First-principles data

Compound, Space group, Case, Method, Remark, Result, experiment
MnZrO3, R-3, -, GGA-PBE, -, density ρ 5.182 g/cm^3; nearest-neighbor distance averaged over all atoms 2.069 Å; cell length a 5.451 Å; cell length c 14.51 Å; average of the 6 shortest interatomic distances from the Zr site 2.129 Å, -
KLiH2O2, Pm, -, HSE06@PBE, -, computed minimum direct band gap 4.777 eV, -
Mn2Pd3Ag3, I4mm, -1.5% uniaxial strain along [001], GGA-PBE, -, electronic density of states near the Fermi level (within about 0.2 eV) 0.337 states/eV per atom; near-EF spin polarization -7.88 %; highest spin moment of any atom 4.010 μB; strain energy 1.022 meV/atom; uniaxial tensile stress (negative in compression) -1.195 GPa, -
TbH2, Fm-3m, -2.25% biaxial strain in the (111) plane, CHGNet 0.3.0 (machine-learned potential), not the ground state, average volume per atom 11.8 Å3/atom, unstrained TbH2 (Fm-3m): volume 12.03 Å³/atom (diffraction)
Cs2NiBi2, Cmcm, -, GGA-PBE, -, highest spin moment of any atom 0.000 μB, -
BaPbRu2O6, Imm2, -, GGA-PBE, -, density ρ 8.240 g/cm^3; nearest-neighbor distance averaged over all atoms 2.134 Å; cell length a 5.677 Å; unit cell dimension b 7.990 Å; cell length c 5.710 Å; average of the 12 shortest interatomic distances from the Pb site 2.843 Å, -
karrooite (MgTi2O5), Cmcm, +1% biaxial strain in the (100) plane, SCAN, doubtful, CBM effective mass 1.95 m0, -
GePtS2Se2, P3m1, -3% (0001) biaxial strain, PBE+D3(BJ), -, average volume per atom 19.8 Å3/atom, -
Ti5RuAlC3, R3m, uniaxial strain ∥ [0001]: +1%, r²SCAN, -, average volume per atom 12.7 Å3/atom, -
cubic zirconia, Fm-3m, -, GGA-PBE, -, harmonic mean of the directional hole effective masses 0.714 m0, -
hexagonal copper(II) selenide, -, uniaxial strain ∥ [0001]: -1%, PET-OMAD-S (machine-learned potential), -, strain energy 0.692 meV/atom; uniaxial tensile stress (negative in compression) -1.204 GPa, -
ScAl4BN6, P3m1, on the lattice of YAl4BN6, GGA-PBE, -, CBM effective mass 1.45 m0, -
ZrTi5, P-6m2, +1% uniaxial strain along [11-20], GGA-PBEsol, -, electronic density of states near the Fermi level (within about 0.2 eV) 1.029 states/eV per atom; strain energy 0.657 meV/atom; uniaxial tensile stress (negative in compression) 1.113 GPa, -
Y2ScInN4, R3m, -3% biaxial strain in the (0001) plane, vdW-DF-C09, -, computed bandgap 0.49 eV, -
Mg2Cd2SeTe3, C2, -, optB86b-vdW, doubtful: it includes the strain energy of another functional's geometry, E_form -0.68 eV/atom, -
Sc3AlN4, R-3m, -, r²SCAN, -, isotropic shear modulus μ (Hill approximation) 157.9 GPa; Young's modulus (Voigt–Reuss–Hill average) 383.4 GPa; elastic stiffness constant C11 446.4 GPa; elastic stiffness constant C12 126.7 GPa; elastic stiffness constant C13 93.85 GPa, -